At the PBEsol level, PbGe5 (space group P21) (-1% biaxial strain in the (001) plane) shows an a of 5.987 Å, a unit cell dimension b of 6.014 Å, a c of 7.447 Å, a crystal density of 7.066 g/cm^3, a mean distance to the closest neighbouring atom of 2.529 Å and a minimum first-shell coordination distance d_min of Pb of 2.782 Å.
According to PBEsol, trigonal LuScGa2O6 (space group #164) has an a of 3.352 Å, a c of 11.66 Å, a crystal density of 6.664 g/cm^3 and a mean distance to the closest neighbouring atom of 1.979 Å.
According to PBEsol, Al2GaP3 (space group Cc) (+1.5% biaxial strain in the (001) plane) has an a of 6.788 Å, a unit cell dimension b of 11.76 Å, a c of 6.653 Å, a crystal density of 2.882 g/cm^3, a mean distance to the closest neighbouring atom of 2.366 Å and a minimum first-shell coordination distance d_min of P of 2.363 Å.
At the PBEsol level, rhombohedral LuFe2O4 (space group #166) (without spin polarization) shows an a of 3.253 Å, a c of 24.93 Å, a crystal density of 7.645 g/cm^3 and a mean distance to the closest neighbouring atom of 1.947 Å. When LuFe2O4 (rhombohedral layered LuFe2O4, R-3m) is measured, a = 3.433, c = 25.227 Å (ceramic, hexagonal setting, X-ray diffraction).
At the PBE level, sinoite (disilicon dinitride oxide) (+1.2% uniaxial strain parallel to [010]) shows an a of 8.937 Å, a unit cell dimension b of 5.615 Å, a c of 4.891 Å, a crystal density of 2.712 g/cm^3, a mean distance to the closest neighbouring atom of 1.677 Å and a minimum first-shell coordination distance d_min of N of 1.734 Å. In the lab, Si2N2O (Cmc21) shows a = 8.891, b = 5.478, c = 4.83 Å (diffraction, on the paper's own axes). In the lab, unstrained Si2N2O (sinoite, Cmc21) shows a density of 2.84 g/cm³ (calculated from X-ray cell).
At the PBE+D3(BJ) level, tetragonal Ca3Ga2O5Cl2 (space group #139) shows an a of 3.829 Å, a c of 23.14 Å, a crystal density of 4.018 g/cm^3 and a mean distance to the closest neighbouring atom of 2.221 Å.
According to PBE, Ni2Ge (space group Pnma) (-2% biaxial strain in the (100) plane) has an a of 5.313 Å, a unit cell dimension b of 3.755 Å, a c of 7.132 Å, a crystal density of 8.870 g/cm^3, a mean distance to the closest neighbouring atom of 2.362 Å and a minimum first-shell coordination distance d_min of Ge of 2.333 Å.
According to PBE, Hf2S (space group P63/mmc) (-0.8% biaxial strain in the (0001) plane) has an a of 3.359 Å, a c of 11.88 Å, a crystal density of 11.13 g/cm^3, a mean distance to the closest neighbouring atom of 2.630 Å, a minimum first-shell coordination distance d_min of S of 2.630 Å and a longest S bond length in the first coordination shell of 2.630 Å. When unstrained Hf2S (P63/mmc) is measured, a = 3.37, c = 11.79 Å (X-ray diffraction) and the density is 11 g/cm³ (x-ray).
At the LDA level, Heusler MnNi2Sb shows an a of 5.900 Å, a crystal density of 9.509 g/cm^3 and a mean distance to the closest neighbouring atom of 2.555 Å. Experimentally, it has a = 6.013 Å (Cu2AlMn type (L21)).
At the PBE level, rhombohedral In5PAs2Sb2 (space group #160) (pressure: 0.5 GPa) shows an a of 4.450 Å, a c of 54.63 Å, a crystal density of 5.310 g/cm^3, a mean distance to the closest neighbouring atom of 2.692 Å, a minimum first-shell coordination distance d_min of In of 2.570 Å and a longest In bond length in the first coordination shell of 2.857 Å.
According to PBE, Mn3FeGe4 (space group R3) (at 6 GPa) has an a of 6.630 Å, a c of 8.090 Å, a crystal density of 8.268 g/cm^3, a mean distance to the closest neighbouring atom of 2.386 Å, a minimum first-shell coordination distance d_min of Mn of 2.396 Å and a longest Mn bond length in the first coordination shell of 2.887 Å.
According to PBEsol, tetragonal GdBi2O4I (space group #123) has an a of 3.918 Å, a c of 9.509 Å, a crystal density of 8.717 g/cm^3, a mean distance to the closest neighbouring atom of 2.430 Å, a minimum first-shell coordination distance d_min of Gd of 2.403 Å and a longest Gd bond length in the first coordination shell of 2.403 Å. Measurements on GdBi2O4I (P4/mmm) find a = 3.926, c = 9.578 Å (diffraction).
According to PBEsol, orthorhombic In5Al2PAs6 (space group #44) has an a of 4.201 Å, a unit cell dimension b of 4.201 Å, a c of 41.51 Å, a crystal density of 5.025 g/cm^3 and a mean distance to the closest neighbouring atom of 2.556 Å.
According to PBE, orthorhombic La2YAl3O9 (space group #65) ((001)-plane biaxial strain: +2%) has an a of 5.454 Å, a unit cell dimension b of 16.35 Å, a c of 3.725 Å, a crystal density of 5.916 g/cm^3, a mean distance to the closest neighbouring atom of 2.051 Å and a minimum first-shell coordination distance d_min of Al of 1.863 Å.
At the PBE level, rhombohedral Sc2InGaO6 (space group #146) shows an a of 5.333 Å, a c of 14.32 Å, a crystal density of 5.232 g/cm^3, a mean distance to the closest neighbouring atom of 2.038 Å, a minimum first-shell coordination distance d_min of Sc of 2.060 Å and a longest Sc bond length in the first coordination shell of 2.203 Å.
At the PBE+U level, hexagonal Gd2Rh9B4C2 (space group #191) shows an a of 5.604 Å and a c of 8.516 Å.
At the PBE+U level, tetragonal iron orthotitanate (Fe2TiO4) (space group #141) shows an a of 6.153 Å and a c of 8.500 Å.
According to PBE+U, monoclinic Sr2NiB2O6 (space group #14) has an a of 5.901 Å, a unit cell dimension b of 8.860 Å, a c of 6.157 Å and a ∠(a, c) of the conventional cell of 117.8 °.
According to PBE+U, triclinic CoMn2ReO6 (space group #2) has an a of 5.284 Å, a unit cell dimension b of 5.408 Å and a c of 7.692 Å.
At the PBEsol level, tetragonal InAlSb2 (space group #115) shows an a of 4.487 Å, a c of 6.323 Å, a crystal density of 5.026 g/cm^3 and a mean distance to the closest neighbouring atom of 2.716 Å.
According to PBEsol, rhombohedral Ga3AlO6 (space group #146) (-0.75% uniaxial strain parallel to [0001]) has an a of 4.957 Å, a c of 13.24 Å, a crystal density of 5.873 g/cm^3, a mean distance to the closest neighbouring atom of 1.906 Å, a minimum first-shell coordination distance d_min of O of 1.881 Å and a longest O bond length in the first coordination shell of 2.097 Å.
According to r2SCAN+D3(BJ), trigonal PtSeTe (space group #164) (P-3m1 site ordering, fraction of unlike pairs = 50%) has an a of 3.903 Å, a c of 10.20 Å, a crystal density of 9.912 g/cm^3 and a mean distance to the closest neighbouring atom of 2.613 Å.
According to PBEsol, ScIn3N4 (space group P3m1) (+1.6% biaxial strain in the (0001) plane) has an a of 3.585 Å, a c of 10.98 Å, a crystal density of 6.049 g/cm^3, a mean distance to the closest neighbouring atom of 2.139 Å, a minimum first-shell coordination distance d_min of N of 2.083 Å and a longest N bond length in the first coordination shell of 2.179 Å.
According to PBE+U, orthorhombic Tl2FeCrF7 (space group #74) has an a of 7.721 Å, a unit cell dimension b of 11.27 Å and a c of 8.398 Å.